DFT results

Compound & Symmetry & System & Theory & Remark & Result & lab value \\
\hline
Zr$_2$PtNiSi$_2$ & No. 160 & - & B3LYP & - & calculated minimum vertical band gap 2.201 eV & - \\
ordered Cs$_2$Mg$_{0.5}$Cd$_{0.5}$Sn & No. 8 & - & DFT-PBEsol & doubtful: the gap is so narrow that the bands may be inverted & m$_e$* 0.38 m0 & - \\
ordered Cd$_{0.25}$Zn$_{0.5}$Hg$_{0.25}$Se$_{0.75}$Te$_{0.25}$ & No. 8 & Cm order with 67% unlike pairs & DFT-HSE06 & - & mean atomic volume 28 Å³ per atom & - \\
Cs$_3$CuGe$_4$ & No. 59 & - & DFT-PBEsol & - & isotropic aggregate V$_S$ 1.453 km s⁻¹; θ$_D$ from elastic constants 148.6 K & - \\
FeCo$_4$Pt$_6$Ni & No. 25 & - & vdW-DF & - & electronic DOS in a window of about ±0.4 eV centered on the Fermi energy 1.134 states/eV per atom; spin polarisation near the Fermi level -51.52 %; largest single-site spin moment (m$_{max}$) 2.956 μ_B & - \\
YIrSi$_3$ & No. 107 & - & vdW-DF3-opt1 & - & mean atomic volume 17 Å³ per atom & - \\
Rb$_2$CsNbO$_4$ & No. 40 & - & DFT-PBEsol & - & density 3.856 g/cc; mean NN distance 2.206 angstrom; unit cell dimension a 8.316 angstrom; unit-cell edge length b 8.340 angstrom; cell length c 11.44 angstrom & - \\
C5FeO5 & C2/c & at 1.5 GPa & M06-SX & - & calculated energy gap 5.2 eV & - \\
Cs2CdTiO4 & I-4 & - & AM05 & - & ΔE$_f$ -2.2 eV per atom & - \\
Cs2IrCl2Br4 & I4/mmm, #139 & - & DFT-r2SCAN & - & net magnetic moment μ 0.1 μ_B/atom & - \\
Mg$_3$Y$_3$PtCoAl & No. 174 & - & DFT-PBEsol & - & ΔE$_f$ -0.4 eV per atom & - \\
BaCuTeF & No. 129 & - & PBE0 & - & calculated minimum vertical band gap 2.578 eV & band gap = 2.3 eV (P4/nmm, 298 K, bulk) \\
La2Au6Al & P-3m1 & -0.8% uniaxial strain along [0001] & r²SCAN+rVV10+SOC & - & electronic DOS in a window of about ±0.2 eV centered on the Fermi energy 0.410 states/eV per atom & - \\
ZrAl5C4 & P3m1 & - & DFT-r2SCAN & - & electronic DOS in a window of about ±0.2 eV centered on the Fermi energy 0.289 states/eV per atom & - \\
Sn$_2$GeZnSe$_4$ & No. 6 & - & r²SCAN0 & - & calculated minimum vertical band gap 1.314 eV & - \\
LiScPdNi & No. 216 & - & DFT-PBEsol & - & minimum optical phonon frequency ω$_{min}$ at the Γ point (imaginary modes negative) 129.6 cm^-1 & - \\
cubic rubidium tantalate & - & - & CHGNet 0.3.0 (machine-learned potential) & - & mean atomic volume 13 Å³ per atom & RbTaO3 (C2/m): volume = 16.53 Å³/atom (diffraction) \\
Li$_2$ZnTi$_3$O$_8$ & No. 198 & - & DFT-HSE06 & - & calculated minimum vertical band gap 4.943 eV & - \\
ordered HgS$_{0.5}$Te$_{0.5}$ & No. 160 & - & rev-vdW-DF2 & - & minimum optical phonon frequency ω$_{min}$ at the Γ point (imaginary modes negative) 10.05 cm^-1 & - \\
HfZr$_7$C$_4$N & No. 160 & - & DFT-HSE06 & - & mean atomic volume 16 Å³ per atom & - \\
Pb$_4$SnS$_4$Te & No. 107 & - & PET-OMAD-S (machine-learned potential) & - & mean atomic volume 28 Å³ per atom & - \\
FeRuN$_4$ & No. 18 & - & vdW-DF2 & - & electronic DOS in a window of about ±0.4 eV centered on the Fermi energy 0.730 states/eV per atom & - \\
SrIrGaO$_6$ & No. 149 & - & DFT-HSE06 & doubtful: it includes the strain energy of another functional's geometry & ΔE$_f$ -1.3 eV per atom & - \\
CoCrS$_2$Br$_2$ & - & free-standing 2D crystal & DFT-PBEsol & - & largest single-site spin moment (m$_{max}$) 2.815 μ_B & - \\